Calculations on Ti<sub>2</sub>TaW<sub>5</sub> (C2/m) ((001) in-plane biaxial strain of +4.5%, no out-of-plane cell relaxation) with AM05 yield a calculated bandgap energy of 0.00 eV. Calculations on ordered MgSe<sub>0.25</sub>Te<sub>0.75</sub> (I-42m) ((001) in-plane biaxial strain of +1.6%, no out-of-plane cell relaxation) with GW (G0W0 from PBE) yield a calculated bandgap energy of 3.38 eV. Calculations on Sn<sub>2</sub>ClF<sub>5</sub> (I4mm) with PBEsol yield a calculated bandgap energy of 2.52 eV. Calculations on Zn<sub>3</sub>PtSn<sub>8</sub> (Pm-3m) with HSE06 yield a calculated bandgap energy of 0.00 eV. When AgCl (Fm-3m) is measured, the band gap is 3.0 eV. Calculations on rock-salt AgCl (Fm-3m) with GW (G0W0 from HSE06) yield a calculated bandgap energy of 2.87 eV. Calculations on MgY<sub>4</sub>Zn<sub>2</sub>Al (R-3m) with HSE06 yield a calculated bandgap energy of 0.00 eV. With B3PW91, we obtain for Cu<sub>3</sub>PS<sub>4</sub> (Pmn2<sub>1</sub>) (-1.6% biaxial strain parallel to (001)) a calculated bandgap energy of 2.65 eV. With HSE06, we obtain for Mg3Zn2Se2Te3 (R3m) (+3% biaxial strain in the (10-10) plane) a calculated bandgap energy of 1.60 eV. Calculations on Zn3AsBr3 (Pm) with OFR2 yield a calculated bandgap energy of 1.36 eV. With HSE06, we obtain for Si5GeSn4 (I-4m2) (at 8 GPa) a calculated bandgap energy of 0.69 eV. Calculations on WSiC<sub>2</sub> (P6<sub>3</sub>mc) with HSE06 yield a calculated bandgap energy of 0.00 eV. With LDA, we obtain for NaCaLuH6 (P-6) (at 2.5 GPa) a calculated bandgap energy of 2.89 eV. With HSE06, we obtain for LaRuAsO (P4/nmm) a calculated bandgap energy of 0.00 eV. Calculations on Mg<sub>2</sub>CdSc<sub>6</sub>In<sub>3</sub> (C2/m) (-1.2% biaxial strain parallel to (100)) with HISS yield a calculated bandgap energy of 0.00 eV. Measurements on unstrained MnGa2S4 (I-4) find a band gap of 3.47 eV (single crystal, in the basal plane, spectroscopic ellipsometry). Calculations on MnGa<sub>2</sub>S<sub>4</sub> (I-4) (+3% biaxial strain parallel to (001)) with PBEsol yield a calculated bandgap energy of 1.00 eV. With optB86b-vdW, we obtain for LaZr<sub>2</sub>Ni (P4/mmm) a calculated bandgap energy of 0.00 eV.